Calculations on LuCuS2 in Cm with r2SCAN meta-GGA yield an enthalpy of formation of -1.55 eV per atom.
Calculations on AlLa₃MgS₇ in P6₃, #173 (spin-paired calculation) with HSE06 hybrid DFT yield a computed min. direct gap of 3.64 eV and a theoretical density of 4.16 g/cm³.
Calculations on H₇Li₄N₃ in Pmm2, #25 with HSE06 hybrid DFT yield a cell volume per atom of 9.3 Å3/atom.
Calculations on F₆HLu₂Na in C2/m, #12 with HSE06 hybrid DFT yield a cell volume per atom of 12.8 Å3/atom.
With r2SCAN+rVV10, we obtain for LaY3P4 in C2/m a cell volume per atom of 23.9 Å3/atom.
With PBEsol+DMFT at 1200 K with a fixed double counting, we obtain for Co₃H in P6₃22, #182 (double counting: fixed, kelvin: 1200) a magnetic-ion character at the poorer band edge in DMFT, set to 0 if gapless or if a wide band determines the gap of 0.0 %.
Calculations on ZrMnH3 in Cmcm with DFT (PBE) yield a magnetic moment per atom of 0.00 μB/atom.
With r2SCAN+U+rVV10, we obtain for Cl₂HTi in C2/c, #15 a computed min. direct gap of 1.86 eV.
With r2SCANh, we obtain for Ra2AcTaO6 in C2/m a cell volume per atom of 17.3 Å3/atom.
With r2SCAN+rVV10, we obtain for Rb2Tl8S5 in C2/m a G of 8 GPa and an elastic modulus of 21 GPa.
With DFT (PBE), we obtain for Cs₂Fe₂K₄O₅ in C2/m, #12 a cell volume per atom of 21.9 Å3/atom. In the lab, Cs2Fe2K4O5 (C2/m) shows a volume of 21.66 Å³/atom (diffraction).
Calculations on cesium chromium triiodide in C2/c, #15 with r2SCAN+rVV10 yield a magnetic moment per atom of 0.00 μB/atom.
Calculations on thallium hafnium chloride in Fm-3m, #225 with r2SCAN meta-GGA yield a computed min. direct gap of 4.39 eV.
Calculations on Cd₂LiRh in Fm-3m, #225 with r2SCAN meta-GGA yield a magnetic moment per atom of 0.00 μB/atom.
Calculations on AlB₂Be in R3m, #160 with r2SCAN meta-GGA yield a cell volume per atom of 9.2 Å3/atom.
Calculations on copper gallium telluride in Pna2₁, #33 with HSE06 hybrid DFT yield a computed min. direct gap of 1.39 eV. As measured, CuGaTe2 (chalcopyrite, I-42d) has a band gap of 1.23 eV.
Calculations on AlNaO₆Pd₂ in C2/m, #12 with r2SCAN+rVV10 yield an enthalpy of formation of -1.47 eV per atom.
With r2SCAN+rVV10, we obtain for BiNaO₆Tc₂ in R3, #146 a cell volume per atom of 11.9 Å3/atom.
Calculations on NNaZn in P2₁3, #198 with r2SCAN meta-GGA yield a computed bandgap energy of 0.44 eV.
Calculations on BF₆KRb₂ in Fm-3m, #225 with HSE06 hybrid DFT yield a magnetic moment per atom of 0.00 μB/atom.
Calculations on (H₃O)Cl·H₂O in Pm, #6 with optB86b-vdW yield a theoretical density of 1.42 g/cm³ and an energy above the convex hull of competing phases of 16 meV atom⁻¹. When HCl(H2O)2 (solid, P21/c) is measured, the density is 1.46 g/cm³.
With r2SCAN+rVV10, we obtain for Hf(CN2)2 in P2/m a theoretical density of 4.19 g/cm³ and an atomization energy per atom of 6.43 eV per atom.
Calculations on Mo4CoB3 in I4/mcm with r2SCAN meta-GGA yield a compression modulus of 317 GPa.
With HSEsol, we obtain for LiMgGeSe3 in P-31m a computed min. direct gap of 2.62 eV and a theoretical density of 4.44 g/cm³.
With HSEsol, we obtain for RbBiHf2O6 in Amm2 a magnetic moment per atom of 0.00 μB/atom.
Calculations on RbCaAgTe2 in I-4m2 with HSEsol yield a magnetic moment per atom of 0.00 μB/atom.
With PBEsol, harmonic, we obtain for Cu₂HfTe₄Tl₂ in P4₂/mcm, #132 (element: Tl) a 1D u_rms (Tl, 298 K, PBEsol) of 0.216 angstrom.
With DFT (PBE), we obtain for AlF₆Y in Imma, #74 an enthalpy of formation of -3.80 eV per atom.
Calculations on CrF₆K₃ in P2₁/c, #14 with r2SCAN+U yield a theoretical density of 2.90 g/cm³ and an energy above the convex hull of competing phases of -45 meV atom⁻¹.
With r2SCAN meta-GGA, we obtain for KSrTe₄ in P4/nbm, #125 an enthalpy of formation of -1.01 eV per atom.
Calculations on Br₅KMnPd in P2₁/m, #11 with r2SCAN+U+rVV10 yield a cell volume per atom of 29.5 Å3/atom.
Calculations on LaN₂Y in R-3m, #166 with HSE06 hybrid DFT yield a computed bandgap energy of 1.03 eV.